First-principles data

DFT-PBEsol run on hexagonal dihafnium sulfide (space group P6_3/mmc) finished: V/N = 18.8 Å3/atom
DFT-PBEsol run on triclinic TiAg2BaTeS2Se (space group P1) finished: V/N = 25.9 Å3/atom
EAM (force field) run on orthorhombic AlAg2 (space group Pnma) finished: V/N = 16.8 Å3/atom
HISS run on trigonal ZnMn8Nb3 (space group P3m1) finished: V/N = 12.3 Å3/atom
optB86b-vdW run on orthorhombic IrRuLaAsP (space group C222) finished: V/N = 18.6 Å3/atom
DFT-PBEsol run on rhombohedral TiFe3Bi3PbO12 (space group R3) (remark: doubtful) finished: V/N = 11.9 Å3/atom
DFT (r2SCAN) run on monoclinic ordered Rb0.25Na0.75GaH (space group Pm) (remark: doubtful) finished: V/N = 19.8 Å3/atom
DFT (r2SCAN) run on tetragonal FeSi5 (space group I4/mcm) finished: V/N = 12.9 Å3/atom
DFT-PBEsol run on hexagonal Cu2Pd3Sr (space group P6/mmm) finished: V/N = 17.0 Å3/atom
SevenNet-l3i5 (machine-learned potential) run on rhombohedral chromium(III) selenide, -1% isotropic strain within the (0001) plane finished: V/N = 20.4 Å3/atom [lab value: unstrained Cr2Se3 (R-3): volume = 19.49 Å³/atom (diffraction)]
DFT-PBEsol run on tetragonal Al2In2PbSrTe8 (space group P422) finished: V/N = 33.1 Å3/atom
HSE12s run on hexagonal Zr2S (space group P6_3/mmc), at p = 10 GPa finished: V/N = 18.8 Å3/atom